DFT results

Hf<sub>2</sub>Nb<sub>3</sub>CrN<sub>6</sub> (space group P3m1); r²SCAN (remark: doubtful); atomic volume 10.7 Å³/atom
Ti5Ru3 (space group P4/mmm); HISS; atomic volume 14.7 Å³/atom
C<sub>28</sub>H<sub>15</sub>N<sub>5</sub> (space group P-1), at 2 GPa; LDA; atomic volume 8.6 Å³/atom; vs measured: C28H15N5 (P-1) at ambient pressure: volume 10.91 Å³/atom (293 K, diffraction)
Ba<sub>2</sub>Sc<sub>2</sub>O<sub>5</sub> (space group P4/mmm), at 3 GPa; PBEsol; atomic volume 15.1 Å³/atom
Hf<sub>4</sub>GaSe<sub>8</sub> (space group F-43m); MS1; atomic volume 24.1 Å³/atom
rock-salt TiC (space group Fm-3m), -1% uniaxial strain along [110]; PET-OMAD-S (machine-learned potential); atomic volume 9.8 Å³/atom; vs measured: unstrained TiC (Fm-3m): volume 10.13 Å³/atom (diffraction)
Cd<sub>2</sub>Hg<sub>4</sub>Se<sub>3</sub>S<sub>3</sub> (space group P1); PET-OMAD-S (machine-learned potential); atomic volume 26.8 Å³/atom
Ru<sub>2</sub>IrO<sub>6</sub> (space group P-3m1); r²SCAN; atomic volume 9.4 Å³/atom
AlMn (space group P4/mmm), under biaxial strain of +2.4% in the (001) plane; PET-OMat-S (machine-learned potential) (remark: not the ground state; doubtful: it relaxed to a cell whose proportions differ from the given one's by over 8%); atomic volume 13.6 Å³/atom
Si<sub>2</sub>H<sub>2</sub>Cl<sub>4</sub> (space group P2<sub>1</sub>/c); rVV10; atomic volume 22.3 Å³/atom
Mo<sub>2</sub>Co (space group I4/mcm), ε_[110] = -2.25%, uniaxial; SevenNet-0 (machine-learned potential); atomic volume 14.2 Å³/atom
O<sub>2</sub>ClF (space group Cc); HSE06+D3 (remark: doubtful: two programs disagree under rev-vdW-DF2); atomic volume 16.8 Å³/atom
TaNb<sub>6</sub>Co<sub>6</sub> (space group R-3m), under biaxial strain of -0.75% in the (10-10) plane; SevenNet-l3i5 (machine-learned potential); atomic volume 14.4 Å³/atom
NbMnRuGa (space group F-43m), under biaxial strain of -1.5% in the (001) plane; LDA; atomic volume 13.2 Å³/atom
HfSe2 (space group R-3m); r2SCAN+D3(BJ); atomic volume 25.7 Å³/atom
MgMnSTe (space group P4/mmm); r²SCAN (remark: not the ground state); atomic volume 21.9 Å³/atom
AlIn<sub>2</sub>Se<sub>3</sub> (space group P1), ε_[010] = +2.4%, uniaxial; r2SCAN+D3(BJ); atomic volume 28.2 Å³/atom
NbMo3Se7Te (space group P3m1), -1% biaxial strain in the (0001) plane; rev-vdW-DF2; atomic volume 21.0 Å³/atom
beta-GaN; PBEsol; atomic volume 11.4 Å³/atom; vs measured: GaN (P63mc): volume 11.52 Å³/atom (diffraction)
HRhS<sub>2</sub> (space group Pmn2<sub>1</sub>), under biaxial strain of +0.8% in the (010) plane; LDA; atomic volume 14.9 Å³/atom
V<sub>2</sub>CS (space group P6<sub>3</sub>/mmc); HSE12s; atomic volume 11.1 Å³/atom
tetragonal CaTiO<sub>3</sub>, ε_[110] = +1.5%, uniaxial; SOGGA11; atomic volume 11.7 Å³/atom; vs measured: unstrained CaTiO3 (I4/mcm): volume 11.76 Å³/atom (298 K, diffraction)
CSe<sub>2</sub> (space group P4<sub>2</sub>/mnm), at 0.5 GPa; r2SCAN+D3(BJ); atomic volume 28.5 Å³/atom
stannite Cu<sub>2</sub>ZnGeSe<sub>4</sub> (space group I-42m), under biaxial strain of +1% in the (100) plane; OFR2; atomic volume 21.6 Å³/atom; vs measured: unstrained Cu2ZnGeSe4 (I-42m): volume 21.73 Å³/atom (diffraction)